Relaxed structures from a DFT study of interstitial Pt in InSb (F-43m)

They can include metastable forms and reference structures, such as a clean host or a free molecule. Learned potentials proposed many of the starting structures, and made any amorphous part.

A periodic cell (In64PtSb64), relaxed in r2SCAN+rVV10:
129
Lattice="-13.0415 0 13.0415 0 13.0415 13.0415 -13.0415 13.0415 0" pbc="T T T"
In -9.793 9.801 0.03
In -9.774 6.517 3.258
In -13.042 9.781 3.268
In -6.516 9.776 3.258
In -9.78 13.048 3.27
Sb -4.884 4.885 4.881
Sb -8.145 8.147 4.888
Sb -11.407 11.411 4.894
Sb -14.667 14.667 4.885
In -9.772 3.253 6.516
In -13.029 6.512 6.515
In -6.514 6.514 6.513
In -16.274 9.767 6.518
In -9.776 9.776 6.517
In -3.257 9.776 6.518
In -13.037 13.039 6.521
In -6.515 13.033 6.517
In -16.302 16.293 6.515
In -9.772 16.28 6.522
Sb -8.145 4.888 8.145
Sb -11.405 8.146 8.146
Sb -4.888 8.147 8.145
Sb -8.147 11.406 8.147
Sb -17.933 14.657 8.144
Sb -14.669 17.926 8.147
Sb -14.664 11.409 8.152
Sb -11.411 14.668 8.156
In -9.795 0.022 9.792
In -13.042 3.263 9.778
In -6.518 3.254 9.771
In -16.277 6.517 9.77
In -9.776 6.515 9.774
In -3.259 6.518 9.774
In -19.511 9.779 9.771
In -13.034 9.776 9.777
In -6.517 9.776 9.775
In -0.021 9.798 9.792
In -16.299 13.038 9.778
In -9.777 13.035 9.777
In -3.264 13.042 9.778
In -13.035 16.306 9.783
In -6.518 16.277 9.771
In -9.768 19.516 9.781
Sb -11.409 4.892 11.406
Sb -8.148 8.146 11.403
Sb -14.668 8.155 11.409
Sb -17.943 11.429 11.419
Sb -11.409 11.409 11.408
Sb -4.892 11.41 11.406
Sb -21.193 14.684 11.412
Sb -14.668 14.672 11.408
Sb -8.155 14.669 11.411
Sb -17.927 17.924 11.4
Sb -11.423 17.952 11.424
Sb -14.684 21.195 11.411
In -9.781 3.263 13.039
In -13.04 6.52 13.035
In -6.517 6.512 13.027
In -16.306 9.785 13.033
In -9.778 9.776 13.033
In -3.264 9.78 13.038
In -13.04 13.04 13.038
In -6.521 13.038 13.035
In -16.298 16.301 13.039
In -9.785 16.306 13.035
In -19.576 13.056 13.053
In -13.055 19.583 13.056
Sb -14.667 4.888 14.667
Sb -17.931 8.15 14.662
Sb -11.412 8.152 14.664
Sb -21.192 11.422 14.69
Sb -14.671 11.411 14.666
Sb -8.152 11.41 14.663
Sb -24.447 14.664 14.664
Sb -17.929 14.678 14.675
Sb -11.409 14.671 14.667
Sb -4.886 14.666 14.666
Sb -21.183 17.926 14.66
Sb -14.675 17.932 14.676
Sb -8.148 17.927 14.667
Sb -17.926 21.179 14.657
Sb -11.414 21.196 14.688
Sb -14.66 24.446 14.66
In -13.038 3.248 16.288
In -16.298 6.52 16.296
In -9.773 6.516 16.275
In -13.038 9.784 16.299
In -6.518 9.765 16.27
In -16.299 13.041 16.299
In -9.783 13.035 16.298
In -19.557 16.309 16.308
In -13.039 16.299 16.298
In -6.519 16.292 16.298
In -16.309 19.557 16.308
In -16.285 26.078 16.284
Sb -14.663 8.149 17.93
Sb -17.925 11.406 17.927
Sb -11.423 11.423 17.939
Sb -21.18 14.668 17.932
Sb -14.674 14.677 17.929
Sb -8.146 14.656 17.931
Sb -24.42 17.905 17.905
Sb -17.946 17.947 17.948
Sb -11.4 17.923 17.926
Sb -21.184 21.183 17.9
Sb -14.66 21.18 17.928
Sb -17.899 24.411 17.897
In -9.78 9.765 19.505
In -26.076 19.509 19.511
In -19.509 26.056 19.506
In -13.052 13.052 19.573
In -16.307 16.307 19.557
In -19.583 19.582 19.585
Sb -14.684 11.417 21.191
Sb -17.926 14.664 21.182
Sb -11.414 14.683 21.19
Sb -21.187 17.904 21.19
Sb -14.661 17.927 21.182
Sb -24.524 21.199 21.188
Sb -17.902 21.187 21.186
Sb -21.205 24.517 21.186
Pt -22.066 22.059 22.07
Sb -14.665 14.665 24.447
Sb -17.905 17.905 24.42
Sb -21.186 21.209 24.53
Sb -24.447 24.45 24.45
In -16.289 16.289 26.079
In -19.513 19.51 26.073
In -26.073 26.076 26.071

A periodic cell (In27PtSb27), relaxed in r2SCAN+rVV10 with forces of up to 0.20 eV/Å left:
55
Lattice="9.7811 0 -9.7811 0 9.7811 -9.7811 9.7811 9.7811 0" pbc="T T T"
Sb 11.371 11.388 -17.894
Sb 14.675 14.66 -17.936
Sb 17.928 17.937 -17.926
In 9.777 6.522 -16.291
In 13.044 9.793 -16.275
In 9.661 12.778 -16.153
Sb 11.15 14.782 -14.839
Sb 11.403 8.153 -14.656
Sb 14.643 11.484 -14.681
Sb 17.922 14.669 -14.683
Sb 14.602 17.914 -14.669
Sb 8.024 11.244 -14.518
In 13.011 13.284 -13.204
In 16.297 16.323 -13.065
In 13.017 6.55 -12.991
In 6.458 13.012 -12.962
In 9.681 16.275 -12.965
In 9.806 9.72 -12.945
Sb 14.789 8.193 -11.52
Sb 11.419 11.573 -11.549
Sb 11.383 4.858 -11.442
Sb 8.113 8.126 -11.36
Sb 17.932 11.477 -11.398
Sb 14.67 14.725 -11.414
Sb 11.365 17.933 -11.425
Sb 4.81 11.386 -11.347
Sb 8.097 14.627 -11.336
In 13.415 10.195 -10.103
In 6.692 3.506 -9.756
In 16.277 6.545 -9.763
In 3.242 6.564 -9.784
In 9.9 6.602 -9.826
In 19.538 9.798 -9.794
In 12.976 3.281 -9.733
In 6.502 9.793 -9.741
In 9.786 13.015 -9.742
Sb 11.693 8.475 -8.549
Sb 11.41 14.686 -8.152
Sb 4.878 8.145 -8.117
Sb 8.201 11.338 -8.114
Sb 14.837 11.592 -8.122
Sb 8.307 4.986 -7.858
Pt 10.416 6.566 -7.167
In 13.065 6.669 -6.718
In 9.896 9.553 -6.68
In 16.242 9.726 -6.527
In 6.547 13.017 -6.549
In 13.001 13.025 -6.513
In 6.412 6.492 -6.422
Sb 11.35 11.322 -4.981
Sb 8.177 8.126 -4.937
Sb 4.81 4.846 -4.811
In 6.615 9.868 -3.366
In 12.992 9.8 -3.267
In 9.788 12.999 -3.324

A periodic cell (In27PtSb27, charge +1, net moment 1 μB), relaxed in r2SCAN+rVV10 with forces of up to 0.16 eV/Å left:
55
Lattice="9.7811 0 -9.7811 0 9.7811 -9.7811 9.7811 9.7811 0" pbc="T T T"
In 9.853 9.881 -19.459
In 12.893 12.994 -19.418
Sb 14.649 14.615 -17.952
Sb 17.966 17.938 -17.953
Sb 11.001 11.731 -17.644
In 12.835 9.96 -16.384
Sb 14.738 17.843 -14.788
Sb 11.395 8.163 -14.737
Sb 14.633 11.365 -14.728
Sb 17.955 14.611 -14.722
Sb 7.957 11.448 -14.51
Sb 11.398 14.79 -14.532
In 9.782 9.802 -13.105
In 13.008 12.979 -13.084
In 16.323 16.248 -13.096
In 12.984 6.553 -13.037
In 16.272 9.797 -13.047
Sb 8.257 8.034 -11.51
Sb 14.736 14.542 -11.499
Sb 11.42 4.821 -11.407
Sb 14.646 8.15 -11.413
Sb 11.378 11.392 -11.419
Sb 17.952 11.36 -11.406
Sb 8.139 14.714 -11.381
Sb 4.781 11.18 -11.277
Sb 11.653 18.065 -11.268
In 6.713 9.686 -9.873
In 9.804 6.454 -9.766
In 16.275 6.546 -9.76
In 13.017 9.775 -9.788
In 9.75 13.034 -9.793
In 16.323 12.974 -9.767
In 13.113 16.105 -9.844
Pt 2.921 10.218 -9.408
Sb 4.711 8.315 -8.398
Sb 7.941 5.045 -8.157
Sb 11.389 8.13 -8.16
Sb 8.146 11.379 -8.16
Sb 11.411 14.628 -8.171
Sb 14.642 11.394 -8.148
In 6.559 0.025 -6.56
In 13.008 6.477 -6.563
In 9.785 16.282 -6.554
In 3.255 3.26 -6.502
In 6.315 6.754 -6.532
In 9.771 9.769 -6.518
In 6.497 13.004 -6.54
In 9.368 3.672 -6.157
Sb 4.837 4.935 -4.883
Sb 8.128 8.164 -4.874
Sb 11.406 11.386 -4.895
In 13.133 9.729 -3.437
In 9.772 13.011 -3.254
In 6.313 3.338 -3.061
In 9.81 6.717 -3.097

A periodic cell (In27PtSb27, charge +2), relaxed in HSE06:
55
Lattice="9.7811 0 -9.7811 0 9.7811 -9.7811 9.7811 9.7811 0" pbc="T T T"
Sb 14.679 14.614 -17.968
Sb 11.437 11.376 -17.945
Sb 17.951 17.852 -17.95
In 13.037 9.764 -16.286
In 16.297 13.045 -16.292
Sb 11.41 8.136 -14.655
Sb 8.17 11.413 -14.668
Sb 14.68 11.373 -14.682
Sb 17.969 14.616 -14.677
Sb 14.659 17.976 -14.659
Sb 11.349 14.673 -14.597
Pt 13.769 15.535 -13.761
In 6.607 6.533 -13.122
In 9.773 9.769 -13.045
In 16.285 9.765 -13.037
In 13.042 12.941 -13.038
Sb 11.411 4.885 -11.411
Sb 8.121 8.14 -11.388
Sb 14.656 8.136 -11.407
Sb 4.904 11.415 -11.421
Sb 11.37 11.392 -11.368
Sb 17.943 11.377 -11.44
Sb 8.144 14.667 -11.428
Sb 11.4 17.95 -11.402
Sb 14.597 14.671 -11.343
In 9.77 0.004 -9.772
In 6.596 3.251 -9.809
In 9.792 6.526 -9.793
In 6.511 9.808 -9.769
In 13.046 9.769 -9.769
In 9.769 13.092 -9.764
In 3.238 6.593 -9.739
Sb 8.158 11.416 -8.152
Sb 14.672 11.41 -8.169
Sb 8.153 4.901 -8.15
Sb 11.389 8.136 -8.122
Sb 4.906 8.164 -8.128
Sb 11.43 14.667 -8.141
In 6.626 0.033 -6.619
In 9.814 3.25 -6.591
In 13.125 6.532 -6.605
In 3.284 3.27 -6.52
In 0.029 6.507 -6.5
In 6.518 6.521 -6.515
In 9.776 9.805 -6.507
Sb 4.892 4.892 -4.889
Sb 8.129 8.165 -4.905
Sb 11.425 11.415 -4.904
In 0.037 3.245 -3.252
In 6.522 3.271 -3.278
In 3.261 6.515 -3.258
In 3.246 0.041 -3.243
In 9.741 6.592 -3.239
In 3.252 3.245 -0.033
In 6.503 6.507 -0.025

A periodic cell (In27PtSb27, charge +1, net moment 1 μB), relaxed in HSE06:
55
Lattice="9.7811 0 -9.7811 0 9.7811 -9.7811 9.7811 9.7811 0" pbc="T T T"
Sb 14.676 14.633 -17.964
Sb 17.955 17.868 -17.954
Sb 11.437 11.382 -17.95
In 13.038 9.765 -16.286
In 16.291 13.046 -16.29
Sb 11.409 8.143 -14.656
Sb 8.17 11.414 -14.673
Sb 14.676 11.382 -14.677
Sb 17.964 14.632 -14.676
Sb 14.669 17.991 -14.667
Sb 11.35 14.68 -14.622
Pt 13.78 15.542 -13.771
In 6.594 6.525 -13.094
In 9.773 9.771 -13.039
In 16.286 9.765 -13.038
In 13.043 12.957 -13.037
Sb 11.41 4.888 -11.41
Sb 8.13 8.149 -11.391
Sb 14.656 8.144 -11.408
Sb 4.904 11.415 -11.422
Sb 11.379 11.405 -11.379
Sb 17.949 11.382 -11.44
Sb 8.142 14.669 -11.422
Sb 11.409 17.942 -11.409
Sb 14.624 14.677 -11.343
In 6.591 3.237 -9.801
In 9.787 6.523 -9.787
In 6.511 9.8 -9.767
In 13.041 9.773 -9.77
In 9.767 13.078 -9.764
In 9.779 19.556 -9.779
In 3.24 6.571 -9.743
Sb 8.155 4.9 -8.151
Sb 14.678 11.411 -8.168
Sb 11.392 8.147 -8.13
Sb 4.9 8.162 -8.131
Sb 8.151 11.419 -8.148
Sb 11.425 14.668 -8.14
In 6.61 0.015 -6.602
In 9.807 3.238 -6.583
In 13.1 6.528 -6.59
In 3.283 3.262 -6.523
In 0.024 6.505 -6.503
In 6.519 6.518 -6.516
In 9.773 9.798 -6.508
Sb 4.893 4.893 -4.891
Sb 8.132 8.163 -4.899
Sb 11.426 11.414 -4.904
In 0.033 3.246 -3.259
In 6.524 3.263 -3.277
In 3.261 6.513 -3.258
In 3.25 0.028 -3.246
In 9.745 6.572 -3.239
In 3.258 3.247 -0.029
In 6.504 6.507 -0.022

A periodic cell (In27PtSb27), relaxed in HSE06:
55
Lattice="9.7811 0 -9.7811 0 9.7811 -9.7811 9.7811 9.7811 0" pbc="T T T"
Sb 14.682 14.66 -17.96
Sb 17.959 17.895 -17.96
Sb 11.43 11.393 -17.948
In 16.284 13.056 -16.278
In 16.349 19.533 -16.349
Sb 11.411 8.153 -14.668
Sb 8.146 11.398 -14.677
Sb 14.676 11.392 -14.668
Sb 11.351 14.681 -14.669
Sb 17.953 14.664 -14.676
Sb 14.654 17.984 -14.673
Pt 13.797 15.539 -13.79
In 6.57 6.516 -13.052
In 13.04 6.518 -13.038
In 9.784 9.786 -13.038
In 13.06 12.997 -13.035
Sb 11.408 4.894 -11.408
Sb 8.142 8.163 -11.407
Sb 14.666 8.153 -11.411
Sb 4.896 11.414 -11.415
Sb 11.402 11.427 -11.402
Sb 17.949 11.393 -11.432
Sb 8.149 14.669 -11.417
Sb 11.422 17.923 -11.419
Sb 14.673 14.7 -11.338
In 6.562 3.219 -9.782
In 3.251 6.543 -9.752
In 9.777 6.528 -9.78
In 6.52 9.793 -9.77
In 13.039 9.784 -9.78
In 9.773 13.053 -9.769
In 9.798 19.548 -9.796
Sb 8.152 4.891 -8.154
Sb 4.899 8.158 -8.139
Sb 11.405 8.157 -8.145
Sb 8.143 11.425 -8.135
Sb 14.677 11.4 -8.149
Sb 11.418 14.668 -8.144
In 9.778 3.217 -6.56
In 13.049 6.497 -6.577
In 3.272 3.256 -6.52
In 0.019 6.508 -6.514
In 6.523 6.516 -6.517
In 3.267 9.772 -6.512
In 9.778 9.788 -6.514
Sb 4.891 4.892 -4.889
Sb 8.149 8.152 -4.894
Sb 11.416 11.417 -4.895
In 3.252 0.014 -3.251
In 0.014 3.26 -3.266
In 6.523 3.256 -3.266
In 9.77 6.534 -3.251
In 6.52 9.767 -3.264
In 3.266 3.258 -0.014
In 6.517 6.51 -0.021

A periodic cell (In27PtSb27, charge +4), relaxed in HSE06:
55
Lattice="9.7811 0 -9.7811 0 9.7811 -9.7811 9.7811 9.7811 0" pbc="T T T"
Sb 14.718 14.616 -17.985
Sb 17.954 17.867 -17.959
Sb 11.442 11.397 -17.945
Sb 11.412 8.131 -14.674
Sb 14.721 11.333 -14.73
Sb 8.183 11.442 -14.661
Sb 17.98 14.62 -14.729
Sb 11.379 14.68 -14.559
Sb 14.596 18.007 -14.624
Pt 13.77 15.544 -13.765
In 6.632 6.551 -13.173
In 9.761 9.774 -13.06
In 13.098 12.886 -13.061
In 13.041 6.543 -13.041
Sb 17.945 11.399 -11.455
Sb 11.418 4.889 -11.42
Sb 8.125 8.137 -11.402
Sb 14.673 8.132 -11.416
Sb 4.899 11.403 -11.407
Sb 11.394 11.376 -11.397
Sb 8.142 14.625 -11.409
Sb 14.556 14.664 -11.361
Sb 11.364 17.952 -11.36
In 9.746 0.044 -9.751
In 6.611 3.282 -9.8
In 9.785 6.543 -9.798
In 6.487 9.794 -9.761
In 13.066 9.777 -9.756
In 9.771 13.051 -9.762
In 3.185 6.572 -9.721
Sb 8.172 11.364 -8.166
Sb 14.674 11.432 -8.172
Sb 8.162 4.924 -8.144
Sb 4.893 8.123 -8.143
Sb 11.392 8.135 -8.137
Sb 11.416 14.627 -8.139
In 6.643 0.045 -6.613
In 9.815 3.284 -6.588
In 13.18 6.567 -6.642
In 3.264 3.266 -6.498
In 0.036 6.52 -6.528
In 6.494 6.531 -6.493
In 3.243 9.766 -6.527
In 9.765 9.789 -6.477
In 6.537 13.029 -6.539
Sb 4.883 4.872 -4.883
Sb 8.146 8.117 -4.889
Sb 11.412 11.401 -4.897
In 0.025 3.279 -3.256
In 6.499 3.271 -3.259
In 3.18 0.055 -3.173
In 9.727 6.57 -3.174
In 6.522 9.769 -3.25
In 3.249 3.273 -0.025
In 6.523 6.518 -0.034

A periodic cell (In27PtSb27, charge +3, net moment 1 μB), relaxed in HSE06:
55
Lattice="9.7811 0 -9.7811 0 9.7811 -9.7811 9.7811 9.7811 0" pbc="T T T"
Sb 14.704 14.616 -17.977
Sb 17.95 17.867 -17.952
Sb 11.436 11.395 -17.942
Sb 11.407 8.132 -14.668
Sb 14.702 11.348 -14.71
Sb 8.179 11.431 -14.664
Sb 17.973 14.618 -14.71
Sb 11.372 14.678 -14.577
Sb 14.63 18.003 -14.644
Pt 13.775 15.548 -13.77
In 6.618 6.543 -13.151
In 9.767 9.772 -13.053
In 13.043 6.534 -13.043
In 13.079 12.913 -13.049
Sb 11.413 4.891 -11.415
Sb 8.122 8.137 -11.4
Sb 14.666 8.134 -11.409
Sb 4.897 11.407 -11.412
Sb 11.388 11.379 -11.388
Sb 17.941 11.396 -11.447
Sb 8.144 14.638 -11.412
Sb 14.581 14.668 -11.358
Sb 11.377 17.951 -11.373
In 9.753 0.034 -9.757
In 6.602 3.275 -9.801
In 9.789 6.542 -9.796
In 6.493 9.794 -9.768
In 13.059 9.775 -9.76
In 9.771 13.057 -9.766
In 3.207 6.572 -9.734
Sb 8.165 11.374 -8.161
Sb 14.677 11.424 -8.171
Sb 8.159 4.919 -8.145
Sb 4.892 8.136 -8.138
Sb 11.395 8.135 -8.128
Sb 11.418 14.637 -8.143
In 6.631 0.046 -6.61
In 9.813 3.277 -6.583
In 13.159 6.553 -6.624
In 3.272 3.265 -6.508
In 0.032 6.513 -6.522
In 6.504 6.529 -6.502
In 3.246 9.765 -6.521
In 9.771 9.79 -6.487
In 6.531 13.029 -6.533
Sb 4.885 4.879 -4.885
Sb 8.14 8.132 -4.889
Sb 11.415 11.405 -4.897
In 0.029 3.269 -3.256
In 6.509 3.27 -3.266
In 6.516 9.768 -3.251
In 3.207 0.045 -3.202
In 9.739 6.573 -3.197
In 3.25 3.266 -0.029
In 6.518 6.514 -0.03

A periodic cell (In27PtSb27, charge +2, net moment 2 μB), relaxed in HSE06:
55
Lattice="9.7811 0 -9.7811 0 9.7811 -9.7811 9.7811 9.7811 0" pbc="T T T"
Sb 11.438 11.387 -17.95
Sb 14.692 14.636 -17.97
Sb 17.957 17.874 -17.956
In 6.612 9.796 -16.376
In 16.299 13.045 -16.298
Sb 11.409 8.141 -14.662
Sb 8.175 11.421 -14.672
Sb 14.689 11.37 -14.694
Sb 17.968 14.637 -14.695
Sb 14.647 18.005 -14.66
Sb 11.363 14.68 -14.611
Pt 13.782 15.544 -13.779
In 6.599 6.531 -13.107
In 13.042 6.526 -13.04
In 9.766 9.773 -13.043
In 16.292 9.77 -13.037
In 13.06 12.937 -13.036
Sb 11.414 4.887 -11.414
Sb 8.131 8.145 -11.395
Sb 14.663 8.143 -11.411
Sb 4.902 11.409 -11.418
Sb 11.385 11.395 -11.389
Sb 17.952 11.387 -11.446
Sb 8.14 14.655 -11.416
Sb 14.609 14.668 -11.353
Sb 11.397 17.938 -11.396
In 9.772 0.003 -9.773
In 6.597 3.246 -9.795
In 9.783 6.529 -9.789
In 6.504 9.798 -9.764
In 13.046 9.778 -9.764
In 9.769 13.069 -9.765
In 3.221 6.562 -9.737
Sb 8.156 11.404 -8.153
Sb 14.681 11.416 -8.169
Sb 8.158 4.904 -8.149
Sb 4.896 8.145 -8.139
Sb 11.391 8.145 -8.137
Sb 11.421 14.654 -8.139
In 9.804 3.249 -6.582
In 13.117 6.544 -6.605
In 3.277 3.264 -6.516
In 0.028 6.513 -6.512
In 6.51 6.524 -6.51
In 3.253 9.768 -6.512
In 9.768 9.798 -6.498
Sb 4.89 4.883 -4.888
Sb 8.14 8.143 -4.896
Sb 11.423 11.408 -4.902
In 0.026 3.261 -3.26
In 6.518 3.265 -3.27
In 3.224 0.032 -3.22
In 9.738 6.562 -3.216
In 3.258 3.258 -0.024
In 6.512 6.516 -0.023

A periodic cell (In27PtSb27, charge +2), relaxed in DD-RSH-CAM:
55
Lattice="9.7811 0 -9.7811 0 9.7811 -9.7811 9.7811 9.7811 0" pbc="T T T"
Sb 14.677 14.614 -17.973
Sb 11.434 11.373 -17.945
Sb 17.951 17.853 -17.95
In 13.119 16.301 -16.375
In 13.039 9.766 -16.285
In 16.294 13.054 -16.288
Sb 11.406 8.139 -14.651
Sb 8.168 11.408 -14.676
Sb 14.682 11.373 -14.681
Sb 17.974 14.616 -14.674
Sb 14.657 17.977 -14.659
Sb 11.352 14.681 -14.601
Pt 13.765 15.544 -13.756
In 6.596 6.524 -13.117
In 9.771 9.776 -13.039
In 16.285 9.765 -13.038
In 13.049 12.953 -13.043
Sb 11.409 4.889 -11.408
Sb 8.115 8.137 -11.394
Sb 14.654 8.14 -11.403
Sb 4.906 11.414 -11.422
Sb 11.375 11.398 -11.374
Sb 17.942 11.376 -11.438
Sb 8.146 14.666 -11.428
Sb 11.405 17.945 -11.408
Sb 14.603 14.682 -11.345
In 6.586 3.254 -9.814
In 9.786 6.532 -9.79
In 6.516 9.809 -9.77
In 13.04 9.775 -9.766
In 19.555 9.779 -9.778
In 9.77 13.089 -9.765
In 3.24 6.592 -9.743
Sb 8.153 4.893 -8.151
Sb 14.679 11.405 -8.168
Sb 11.394 8.13 -8.117
Sb 4.908 8.164 -8.128
Sb 8.153 11.42 -8.148
Sb 11.43 14.667 -8.143
In 6.611 0.019 -6.606
In 9.817 3.252 -6.583
In 3.287 3.267 -6.526
In 0.03 6.507 -6.501
In 6.521 6.517 -6.517
In 9.778 9.805 -6.512
Sb 4.891 4.889 -4.889
Sb 8.128 8.165 -4.907
Sb 11.426 11.415 -4.906
In 6.527 3.267 -3.28
In 3.263 6.519 -3.257
In 3.247 0.039 -3.244
In 0.039 3.244 -3.249
In 9.744 6.59 -3.243
In 3.251 3.244 -0.035
In 6.505 6.507 -0.026

A periodic cell (In27PtSb27, charge +1, net moment 1 μB), relaxed in DD-RSH-CAM with forces of up to 0.10 eV/Å left:
55
Lattice="9.7811 0 -9.7811 0 9.7811 -9.7811 9.7811 9.7811 0" pbc="T T T"
Sb 14.676 14.631 -17.967
Sb 17.952 17.868 -17.951
Sb 11.434 11.38 -17.95
In 13.099 16.297 -16.361
In 13.039 9.765 -16.285
In 16.289 13.049 -16.287
Sb 11.405 8.146 -14.654
Sb 8.171 11.411 -14.677
Sb 14.675 11.384 -14.677
Sb 17.968 14.63 -14.676
Sb 14.672 17.989 -14.67
Sb 11.354 14.69 -14.623
Pt 13.775 15.55 -13.766
In 6.584 6.514 -13.094
In 9.77 9.773 -13.031
In 16.285 9.766 -13.039
In 13.048 12.967 -13.039
Sb 11.41 4.89 -11.41
Sb 8.121 8.144 -11.396
Sb 14.655 8.147 -11.404
Sb 4.904 11.413 -11.425
Sb 11.382 11.411 -11.383
Sb 17.949 11.38 -11.439
Sb 8.143 14.67 -11.424
Sb 11.411 17.942 -11.412
Sb 14.626 14.689 -11.348
In 6.581 3.244 -9.808
In 9.785 6.528 -9.785
In 6.514 9.801 -9.767
In 13.032 9.775 -9.767
In 9.768 13.077 -9.766
In 9.778 19.551 -9.779
In 3.241 6.571 -9.747
Sb 8.155 4.895 -8.152
Sb 14.682 11.409 -8.17
Sb 11.398 8.141 -8.123
Sb 4.9 8.162 -8.133
Sb 8.15 11.423 -8.145
Sb 11.426 14.668 -8.142
In 6.599 0.011 -6.592
In 9.813 3.245 -6.574
In 3.285 3.26 -6.527
In 0.026 6.503 -6.502
In 6.521 6.517 -6.518
In 9.774 9.798 -6.51
Sb 4.891 4.891 -4.889
Sb 8.133 8.163 -4.899
Sb 11.428 11.413 -4.905
In 3.253 0.022 -3.251
In 0.034 3.243 -3.258
In 6.529 3.26 -3.278
In 3.261 6.516 -3.258
In 9.749 6.572 -3.241
In 3.257 3.244 -0.03
In 6.505 6.505 -0.023

A periodic cell (In27PtSb27), relaxed in DD-RSH-CAM with forces of up to 0.11 eV/Å left:
55
Lattice="9.7811 0 -9.7811 0 9.7811 -9.7811 9.7811 9.7811 0" pbc="T T T"
Sb 14.682 14.66 -17.96
Sb 17.959 17.895 -17.96
Sb 11.43 11.393 -17.948
In 16.284 13.056 -16.278
In 16.349 19.533 -16.349
Sb 11.411 8.153 -14.668
Sb 8.146 11.398 -14.677
Sb 14.676 11.392 -14.668
Sb 11.351 14.681 -14.669
Sb 17.953 14.664 -14.676
Sb 14.654 17.984 -14.673
Pt 13.797 15.539 -13.79
In 6.57 6.516 -13.052
In 13.04 6.518 -13.038
In 9.784 9.786 -13.038
In 13.06 12.997 -13.035
Sb 11.408 4.894 -11.408
Sb 8.142 8.163 -11.407
Sb 14.666 8.153 -11.411
Sb 4.896 11.414 -11.415
Sb 11.402 11.427 -11.402
Sb 17.949 11.393 -11.432
Sb 8.149 14.669 -11.417
Sb 11.422 17.923 -11.419
Sb 14.673 14.7 -11.338
In 6.562 3.219 -9.782
In 3.251 6.543 -9.752
In 9.777 6.528 -9.78
In 6.52 9.793 -9.77
In 13.039 9.784 -9.78
In 9.773 13.053 -9.769
In 9.798 19.548 -9.796
Sb 8.152 4.891 -8.154
Sb 4.899 8.158 -8.139
Sb 11.405 8.157 -8.145
Sb 8.143 11.425 -8.135
Sb 14.677 11.4 -8.149
Sb 11.418 14.668 -8.144
In 9.778 3.217 -6.56
In 13.049 6.497 -6.577
In 3.272 3.256 -6.52
In 0.019 6.508 -6.514
In 6.523 6.516 -6.517
In 3.267 9.772 -6.512
In 9.778 9.788 -6.514
Sb 4.891 4.892 -4.889
Sb 8.149 8.152 -4.894
Sb 11.416 11.417 -4.895
In 3.252 0.014 -3.251
In 0.014 3.26 -3.266
In 6.523 3.256 -3.266
In 9.77 6.534 -3.251
In 6.52 9.767 -3.264
In 3.266 3.258 -0.014
In 6.517 6.51 -0.021

A periodic cell (In27PtSb27, charge +4), relaxed in DD-RSH-CAM with forces of up to 0.10 eV/Å left:
55
Lattice="9.7811 0 -9.7811 0 9.7811 -9.7811 9.7811 9.7811 0" pbc="T T T"
Sb 14.716 14.612 -17.99
Sb 17.95 17.867 -17.957
Sb 11.442 11.397 -17.944
Sb 11.411 8.134 -14.668
Sb 14.723 11.329 -14.735
Sb 8.183 11.44 -14.671
Sb 17.984 14.618 -14.726
Sb 11.383 14.69 -14.56
Sb 14.598 18.013 -14.624
Pt 13.769 15.551 -13.764
In 16.402 16.325 -13.175
In 9.753 9.773 -13.057
In 13.104 12.894 -13.068
In 13.04 6.539 -13.04
Sb 17.943 11.4 -11.455
Sb 11.418 4.894 -11.419
Sb 8.116 8.134 -11.404
Sb 14.668 8.136 -11.416
Sb 4.904 11.406 -11.409
Sb 11.399 11.373 -11.403
Sb 8.142 14.623 -11.41
Sb 14.56 14.677 -11.365
Sb 11.362 17.952 -11.359
In 9.745 0.046 -9.751
In 6.602 3.289 -9.81
In 9.782 6.544 -9.796
In 6.487 9.794 -9.761
In 9.777 13.047 -9.766
In 3.189 6.573 -9.723
In 13.064 9.778 -9.749
Sb 8.17 11.37 -8.163
Sb 14.685 11.43 -8.173
Sb 8.16 4.921 -8.145
Sb 4.898 8.125 -8.141
Sb 11.393 8.131 -8.129
Sb 11.416 14.627 -8.137
In 6.63 0.033 -6.601
In 9.824 3.292 -6.58
In 13.181 6.555 -6.632
In 3.271 3.26 -6.503
In 0.037 6.522 -6.526
In 6.493 6.525 -6.492
In 3.241 9.761 -6.525
In 9.766 9.789 -6.477
In 6.534 13.034 -6.534
Sb 4.883 4.872 -4.884
Sb 8.144 8.118 -4.893
Sb 11.414 11.404 -4.9
In 0.029 3.277 -3.251
In 6.503 3.266 -3.266
In 3.183 0.055 -3.173
In 9.73 6.57 -3.177
In 6.52 9.766 -3.248
In 3.245 3.269 -0.028
In 6.521 6.517 -0.037

A periodic cell (In27PtSb27, charge +3, net moment 1 μB), relaxed in DD-RSH-CAM:
55
Lattice="9.7811 0 -9.7811 0 9.7811 -9.7811 9.7811 9.7811 0" pbc="T T T"
Sb 14.702 14.616 -17.976
Sb 17.947 17.867 -17.95
Sb 11.435 11.396 -17.94
Sb 11.405 8.133 -14.666
Sb 14.701 11.349 -14.71
Sb 8.18 11.43 -14.668
Sb 17.971 14.619 -14.709
Sb 11.375 14.679 -14.588
Sb 14.634 18.002 -14.647
Pt 13.774 15.552 -13.769
In 6.615 6.543 -13.145
In 9.764 9.774 -13.051
In 13.043 6.535 -13.042
In 13.078 12.92 -13.049
Sb 11.413 4.893 -11.415
Sb 8.122 8.138 -11.399
Sb 14.665 8.136 -11.408
Sb 4.897 11.406 -11.413
Sb 11.39 11.378 -11.39
Sb 17.939 11.397 -11.446
Sb 8.145 14.637 -11.413
Sb 14.593 14.67 -11.362
Sb 11.376 17.951 -11.372
In 9.751 0.035 -9.756
In 6.598 3.28 -9.801
In 9.787 6.543 -9.794
In 6.493 9.794 -9.768
In 13.056 9.777 -9.758
In 9.773 13.055 -9.768
In 3.21 6.568 -9.738
Sb 8.165 11.374 -8.161
Sb 14.681 11.423 -8.172
Sb 8.159 4.917 -8.145
Sb 4.892 8.135 -8.138
Sb 11.393 8.135 -8.129
Sb 11.42 14.636 -8.143
In 6.624 0.043 -6.602
In 9.813 3.281 -6.58
In 13.151 6.552 -6.621
In 3.275 3.263 -6.51
In 0.031 6.513 -6.522
In 6.505 6.527 -6.503
In 3.245 9.765 -6.521
In 9.771 9.789 -6.487
In 6.531 13.029 -6.533
Sb 4.885 4.878 -4.885
Sb 8.14 8.13 -4.888
Sb 11.417 11.405 -4.897
In 0.029 3.269 -3.256
In 6.51 3.268 -3.269
In 6.516 9.768 -3.252
In 3.209 0.041 -3.204
In 9.743 6.568 -3.201
In 3.249 3.265 -0.029
In 6.517 6.514 -0.029
